Calculated properties

formula  symmetry  measured  method  result
rhombohedral PbNiF8  R-3  -  hybrid DFT (HSE06)  computed least direct gap 3.26 eV
bromellite (beryllium monoxide)  -  band gap 10.6 eV  hybrid DFT (HSE06)  computed least direct gap 9.58 eV
orthorhombic Bi2WO6 (bismuth tungsten oxide)  Fmm2  -  hybrid DFT (HSE06)  computed least direct gap 3.57 eV
orthorhombic Sc2Te3 (scandium sesquitelluride)  Fddd  Sc2Te3 (hexagonal): density 5.29 g/cm³ (298 K)  hybrid DFT (HSE06)  computed least direct gap 0.69 eV; density 5.20 g/cm³; energy above competing phases -64 meV/atom
rhombohedral RbReO4 (rubidium perrhenate)  R3m  -  DFT (r2SCAN)  computed least direct gap 5.02 eV
YbHCl  P4/nmm  -  hybrid DFT (HSE06)  computed least direct gap 2.63 eV
claudetite (arsenious oxide)  P2_1/c  band gap 4.0 eV (monoclinic), density 4020 kg/m³ (monoclinic (claudetite II))  HSE06+D3  computed least direct gap 5.27 eV; density 4.31 g/cm³; energy above competing phases -112 meV/atom
rhombohedral Ba2TiSnO6  R-3m  -  hybrid DFT (HSE06)  computed least direct gap 3.99 eV
hexagonal LuHS  P6_3/mmc  -  hybrid DFT (HSE06)  computed least direct gap 2.83 eV
tetragonal BiSbO2I2  P4mm  -  hybrid DFT (HSE06)  computed least direct gap 2.40 eV
cubic FrMgF3  Pm-3m  -  hybrid DFT (HSE06)  computed least direct gap 7.89 eV; density 6.46 g/cm³; energy above competing phases 112 meV/atom
rhombohedral Bi2PoTe2  R-3m  -  hybrid DFT (HSE06)  computed least direct gap 0.51 eV
trigonal KAu3S2  P-3m1  -  hybrid DFT (HSE06)  computed least direct gap 2.59 eV
Tl(CN)2  I41/a  -  hybrid DFT (HSE06)  computed least direct gap 6.21 eV
orthorhombic BaIBr (barium bromide iodide)  Pnma  band gap 5.58 eV (measured exciton peak)  r2SCAN+rVV10  computed least direct gap 3.87 eV
Cd(SeCN)2  P21/c  -  hybrid DFT (HSE06)  computed least direct gap 3.98 eV